| compound | symmetry | system | method | remark | result | experiment |
|---|---|---|---|---|---|---|
| Y3As2Bi | P-3m1 | +1.6% (0001) biaxial strain, out-of-plane dimension fixed | HSE | - | minimum optical phonon frequency ω_min at the Γ point (imaginary modes negative) 79.33 cm^-1 | - |
| Al5P3AsSb | R3m | - | LDA | doubtful: it includes the strain energy of another functional's geometry | E_f -0.43 eV atom⁻¹ | - |
| IrRhSn4 | P4/mmm | - | MS-B86bl | - | cell volume per atom 21.3 Å^3/atom | - |
| Ru3As7P5 | P1 | +3% [010] uniaxial strain | PBE0 | - | theoretical VBM–CBM gap 1.99 eV | - |
| ordered RhCd0.5Hg1.5 | Cmmm | - | HSE | - | theoretical VBM–CBM gap 0.00 eV | - |
| ordered PbS0.5Se0.5 | C2/m | - | GGA-PBEsol | - | K0 56 GPa | - |
| BAl4Sb5 | I-4 | - | LDA | - | E_f 0.02 eV atom⁻¹ | - |
| Sc2RuIr | P4/mmm | - | HSE | - | elastic modulus C44 75.24 GPa; Poisson's ratio from the Hill-averaged bulk and shear moduli 0.284; longitudinal sound velocity vl (polycrystalline) 5.385 km/s; transverse elastic wave velocity in the polycrystal 2.957 km/s; θD from elastic constants 387.1 K | - |
| LuBi2O4Cl | P4/mmm | - | r²SCAN | - | cell volume per atom 16.4 Å^3/atom | volume 16.18 Å³/atom (diffraction) |
| C15 LaCo2 | - | - | r²SCAN | - | total magnetic moment per atom 0.52 μB/atom | - |
| Mg2AuRh | P4/mmm | - | GGA-PBEsol | - | minimum optical phonon frequency ω_min at the Γ point (imaginary modes negative) 107.5 cm^-1; ab-plane electron-phonon resistivity at room temperature 6.872 micro-ohm cm; phonon-limited electrical resistivity ρc at room temperature 6.249 micro-ohm cm; total EPC strength λ 0.140; electronic mean free path ℓ at room temperature 29.70 nm | - |
| PbCd3Se2S2 | C2 | - | SevenNet-l3i5 (machine-learned potential) | - | cell volume per atom 30.2 Å^3/atom | - |
| GaAl2SbP2 | Cm | - | PET-MAD-S 1.6 (machine-learned potential) | - | minimum optical phonon frequency ω_min at the Γ point (imaginary modes negative) 81.35 cm^-1 | - |
| Cd3HgSeS2Te | Cm | - | GGA-PBEsol | - | cell volume per atom 27.9 Å^3/atom | - |
| NbSi5C6 | P3m1 | - | vdW-DF-cx | doubtful: it includes the strain energy of another functional's geometry | E_f -0.13 eV atom⁻¹ | - |
| Cd2HgZnSe4 | Amm2 | - | PET-OMAD-S (machine-learned potential) | - | minimum optical phonon frequency ω_min at the Γ point (imaginary modes negative) 20.96 cm^-1; average κL at room temperature 1.430 W/m-K; average lattice thermal conductivity of the isotopically pure crystal at room temperature 1.442 W/m-K | - |
| IrPtAl2 | Pmmm | - | r²SCAN | - | cell volume per atom 13.9 Å^3/atom | - |
| YTa2Ni2 | I4/mmm | - | r²SCAN | - | cell length a 4.100 Å; unit-cell edge length c 10.67 Å; ρ_calc 10.52 g/cc; average nearest-neighbor distance ⟨dNN⟩ 2.570 Å | - |
| PtAu | P4/nmm | - | optB88-vdW | - | cell volume per atom 16.9 Å^3/atom | - |
| Cu3AlNi2 | P3m1 | at the lattice parameters of Ru3AlNi2 | r²SCAN | - | total magnetic moment per atom 0.19 μB/atom | - |
| ZnTiO3 | Cmc2_1 | - | PBEsol+U | - | theoretical VBM–CBM gap 2.76 eV | ZnTiO3 (R-3): band gap 3.1 eV |
| Al2In2PAs3 | C2/m | - | BLYP | - | average DOS within approximately ±0.2 eV of the Fermi level 0.430 states/eV per atom | - |
| Sc2ZrGaC | P4/mmm | - | SCAN | - | average DOS within approximately ±0.2 eV of the Fermi level 0.377 states/eV per atom | - |
| Hf2B3C | Imm2 | - | PET-OMAD-S (machine-learned potential) | without LO-TO splitting | highest-frequency Γ mode without LO–TO splitting 822 cm^-1 | - |